Calculated properties

- L12 FePd3 in Pm-3m: DFT (PBEsol) largest spin moment on one atom 3.328 μB; vs measured: ordered moment 2.73 μB (ordered AuCu3 type, for Fe)
- (100) PuOF surface in P4/nmm, 9.8 Å film: HSE06 hybrid DFT largest spin moment on one atom 4.346 μB